Simulation summary

* Ba2NiN2 [I4/mmm]: r2SCAN meta-GGA band gap pressure coefficient -21.7 meV/GPa, calculated V(dE_g/dV) 1.39 eV, calculated volume deformation potential of the minimum direct band gap 1.71 eV, volume scaling exponent of the magnetic moment 0.22, bulk modulus 64.1 GPa
* monoclinic BaAgTaSe₄ [P2₁/m]: r2SCAN+rVV10 ΔE_hull 59 meV per atom, atomisation energy per atom 4.61 eV atom⁻¹, ρ 6.13 g/cc, E_form (SOC) -1.102 eV atom⁻¹
* rocksalt nickel oxide: GW (G0W0@r2SCAN) calculated minimum vertical gap between the valence and conduction bands 4.00 eV, calculated band gap with SOC 3.65 eV, quasi-particle pole strength at the valence band top 0.65, Z factor at the conduction band edge 0.79; vs lab value: band gap = 4.0 eV (NaCl type); NiO (R-3m): band gap = 4.0 eV (powder, O K-edge x-ray emission and absorption)
* trigonal Na₂BeGeAs₂ [P3m1]: r2SCAN meta-GGA average electron effective mass 0.40 mₑ